PBEsol predicts that Ca2Co3FeP2Si2 in C2 ((001) in-plane biaxial strain of -1.2%) has a volume of 13.7 Å³/atom. PBEsol gives WNb2Mo3 in Cmmm a K0 of 252 GPa. PBEsol predicts that the copper zinc aluminum sulfide CuZn2AlS4 in I-4 has an εs of 9.0. PBEsol predicts that Zr4IrCu in Cmmm has a volume of 18.8 Å³/atom. r2SCAN predicts that SrEuPt2Ge6 in Amm2 (remark: without LO-TO splitting) has a highest Γ-point phonon frequency of 246 1/cm. LDA predicts that As3Cu2SbSn2 in C2 (remark: doubtful: it includes the strain energy of another functional's geometry) has a formation enthalpy of 0.05 eV per atom. HSE06 predicts that CCrFe2Sn in P4/mmm (ε_[001] = -3%, uniaxial) has a calculated band gap Eg of 0.00 eV. r2SCAN gives As3Ga4N in P-43m a theoretical density of 5.527 g/cm3, an avg. NN distance rNN of 2.206 Å, a unit cell dimension a of 5.378 Å, an average distance from As to its 4 nearest neighbors of 2.425 Å and an average distance from N to its 4 nearest neighbors of 2.075 Å. r2SCAN gives ScNiAl2 in Cmcm a formation enthalpy of -0.70 eV per atom. PBEsol gives the lutetium copper sulfide LuCuS2 in P-421m a formation enthalpy of -1.35 eV per atom. PET-MAD-S 1.6 (machine-learned potential) gives the mercury zinc selenide HgZnSe2 in Cm a Voigt–Reuss–Hill shear modulus of 20.57 GPa, an aggregate Young's modulus Y (VRH) of 54.66 GPa, an isotropic Poisson ratio (VRH) of 0.329, an aggregate compressional wave velocity VP of 3.449 km s⁻¹, an isotropic aggregate VS of 1.742 km s⁻¹ and a θD from the mean sound velocity of 196.4 K. LDA gives Ba3SSe2 in P-3m1 (lattice fixed to that of Pb3SSe2) a calculated band gap Eg of 1.07 eV. HSE06+D3 gives Be4TeS3 in Pm a volume of 17.9 Å³/atom. PBEsol predicts that Cr2PtAu5 intermetallic in I4/mmm (remark: without LO-TO splitting) has a highest Γ-point phonon frequency of 203 1/cm. PET-MAD-S 1.6 (machine-learned potential) predicts that RhAg2Ga intermetallic in P4/mmm has a K0 of 128 GPa. PBEsol gives Ca2NSbSr in P4/mmm a formation enthalpy of -1.10 eV per atom. r²SCAN+D3(BJ) predicts that the tantalum silver chloride Ta2AgCl12 in P-1 has a theoretical density of 3.916 g/cm3, an avg. NN distance rNN of 2.361 Å, a unit cell dimension a of 6.239 Å, a lattice constant b of 6.552 Å, a lattice parameter c of 10.73 Å and an average distance from the Cl site to its first coordination shell of 2.400 Å. PBEsol gives C3Ge5 in I-42m a K0 of 138 GPa. PET-OMat-S+D3(BJ) (machine-learned potential) predicts that Al3AsSb2 in I-4m2 (ε_[001] = -1.5%, uniaxial) has an isotropic average of the lattice thermal conductivity tensor at room temperature of 27.99 W m-1 K-1, a κL (⊥ c, 300 K) of 31.14 W m-1 K-1 and an orientation-averaged phonon thermal conductivity at room temperature for isotopically pure material of 28.41 W m-1 K-1. PBEsol gives Ba2Au in I4/mmm a formation enthalpy of -0.49 eV per atom. PBEsol gives AgInSn2 intermetallic in Pmm2 a formation enthalpy of 0.03 eV per atom. DD-RSH-CAM predicts that AsB2P in P-4m2 has a calculated band gap Eg of 1.78 eV. LDA gives AsSb3Se4Te2 in R3m (remark: doubtful: the gap is so narrow that the bands may be inverted) an effective mass of electrons of 0.14 mₑ. Experiment gives SiTi (Pnma) a formation enthalpy of -145 kJ/mol (direct reaction calorimetry). HSE06 gives FeB-type SiTi (remark: doubtful: it includes the strain energy of another functional's geometry) a formation enthalpy of -0.83 eV per atom. r²SCAN+D3(BJ) predicts that HfSeTe in P3m1 (ε_[11-20] = +1.2%, uniaxial) (remark: without LO-TO splitting) has a highest Γ-point phonon frequency of 212 1/cm. PBEsol+SOC predicts that InSn intermetallic in P-6m2 has a DOS near EF (about ±0.2 eV) of 0.522 states/eV per atom and an average vF of 11.99 10⁵ m/s. r2SCAN gives Rb3RhH6 in Fm-3m a volume of 16.4 Å³/atom. r2SCAN predicts that LiSScTe in Cc has an εs of 8.1. HISS gives the manganese mercury chloride MnHgCl2 in C2/m a volume of 30.5 Å³/atom. PBEsol predicts that the zirconium nickel silicide ZrNi3Si2 in P6/mmm has a formation enthalpy of -0.74 eV per atom. When Cu2SnS3 (phase not stated) is measured, the thermal conductivity is 2.8 W/(m K) (sample with excess chalcogen). PET-MAD-S 1.6 (machine-learned potential) predicts that the copper tin sulfide Cu2SnS3 in Imm2 has an isotropic average of the lattice thermal conductivity tensor at room temperature of 5.324 W m-1 K-1 and an orientation-averaged phonon thermal conductivity at room temperature for isotopically pure material of 5.362 W m-1 K-1. Measurements on unstrained Co2FeSi (L2_1 full Heusler, Fm-3m) find an ordered moment of 2.6 μB (for Fe, 300 K, XMCD at L2). HSE06 predicts that L21 Co2FeSi ((001) in-plane biaxial strain of +0.75%) has a DOS near EF (about ±0.2 eV) of 0.116 states/eV per atom, a spin polarization P close to the Fermi level of 100 %, a largest atomic spin magnetic moment of 3.316 μB, an energy difference ΔE with respect to the unstrained lattice of 1.441 meV atom⁻¹ and an avg. in-plane stress (+ = tension) of 2.719 GPa.